Simulation summary

Hg₂CdS₃ in I4̄m2, tetragonal / LDA / volume 24 Å³ per atom
CaN₂Cl₂ in C2/m, monoclinic, +0.8% biaxial strain in the (001) plane / r²SCAN+rVV10 / volume 26 Å³ per atom
AlBN2 in P-4m2 / LDA / volume 8 Å³ per atom
Hg₄CdSSeTe₃ in Cm, monoclinic / r²SCAN / volume 32 Å³ per atom
MgBa₂SbO₆ in Fm3̄m, cubic / GGA-PBEsol / volume 14 Å³ per atom
Ga₂MnBaGe in P4/mmm, tetragonal, +1.2% biaxial strain in the (100) plane / HSE / volume 21 Å³ per atom
InAl5As3Sb3 in P3m1 / r²SCAN-L / volume 27 Å³ per atom
InBr₂Cl in C2, monoclinic / rVV10 / volume 30 Å³ per atom
CaPdAl6 in P4/mmm / vdW-DF-cx / volume 19 Å³ per atom
In₂BaSe₄ in I422, tetragonal / MACE-MPA-0 (machine-learned potential) / volume 33 Å³ per atom
LiZrRuBi in F-43m / vdW-DF-cx / volume 17 Å³ per atom
NiPt₂YB in P4/mmm, tetragonal / HISS / volume 15 Å³ per atom
LuCaNaH₆ in P6̄, hexagonal, at 2.5 GPa / r²SCAN+rVV10 / volume 10 Å³ per atom
rock-salt SnTe in Fm-3m, -2.25% uniaxial strain along [001] / PET-MAD-S 1.6 (machine-learned potential) / volume 32 Å³ per atom; vs lab value: unstrained SnTe (Fm-3m): volume 31.11 Å³/atom (diffraction)
SiSe₂ (silicon diselenide) in P2₁/c, monoclinic / HSE06+D3 / volume 28 Å³ per atom; vs lab value: SiSe2 (Ibam): volume 28.28 Å³/atom (diffraction)
SrNiMnZn in R3m / MACE-MPA-0 (machine-learned potential) / volume 22 Å³ per atom